At the r2SCAN level, ferruccite (sodium fluoroborate) shows a volume of 11.6 A^3/atom. As measured, it has a volume of 12.11 Å³/atom (diffraction).
According to PET-OMat-S (machine-learned potential), tetragonal HfGeO4 (hafnium germanate) (space group I-4m2, tetragonal) has a volume of 12.6 A^3/atom. When HfGeO4 (I41/a) is measured, the volume is 10.34 Å³/atom (diffraction).
According to PBEsol, monoclinic SnWO5 (tin tungsten oxide) (space group Pm, monoclinic) (remark: without LO-TO splitting) has a highest phonon wavenumber at q = 0 (without LO–TO splitting) of 877 cm^-1.
According to r2SCAN, orthorhombic CoNbSi2 (cobalt niobium silicide) (space group Pmmm, orthorhombic) (on the lattice of CoVSi2) has a N(E) within ~0.2 eV of EF of 0.524 states/eV per atom, an average Fermi velocity of 3.342 10⁵ m/s and a largest local spin magnetic moment μ_spin of 0.000 Bohr magnetons.
At the LDA level, Cs2ZrF4Br2 (space group P4/mmm) (+2% uniaxial strain along [001], other dimensions held) (remark: doubtful) shows an electronic DOS g(EF) of 0.412 states/eV per atom.
At the r2SCAN level, Mg7Mn5O12 (space group P3m1) shows a largest local spin magnetic moment μ_spin of 4.510 Bohr magnetons.
According to GFN1-xTB (tight binding), β-silicon nitride (-0.8% biaxial strain in the (11-20) plane) has a computed direct band gap of 5.165 eV. Experimentally, unstrained Si3N4 (γ, spinel, Fd-3m) has a band gap of 5.05 eV.
At the PBE+D3(BJ) level, SnSiSb2 (space group R3m) shows a volume of 34.4 A^3/atom.
At the PBE level, InAlN2 (space group P3m1) (+1% uniaxial strain along [0001]) shows an average transverse strain of -0.235 %.
According to PET-OMat-S (machine-learned potential), hexagonal ScMn6Sn3Si3 (scandium manganese tin silicide) (space group P-6m2, hexagonal) has a G_VRH of 77.05 GPa, a Hill Young's modulus EH of 188.6 GPa, an elastic stiffness c11 of 227.0 GPa, an elastic stiffness c12 of 69.09 GPa, an elastic stiffness c13 of 57.75 GPa and an elastic stiffness c33 of 204.0 GPa.
At the PBE level, a two-dimensional crystal of C3Ge2Pb (+4.8% biaxial strain in its plane) shows a N(E) within ~0.2 eV of EF of 0.153 states/eV per atom.
At the vdW-DF2 level, trigonal In2AlSb3 (indium aluminum antimonide) (space group P3m1, trigonal) shows a bulk modulus B of 30 GPa.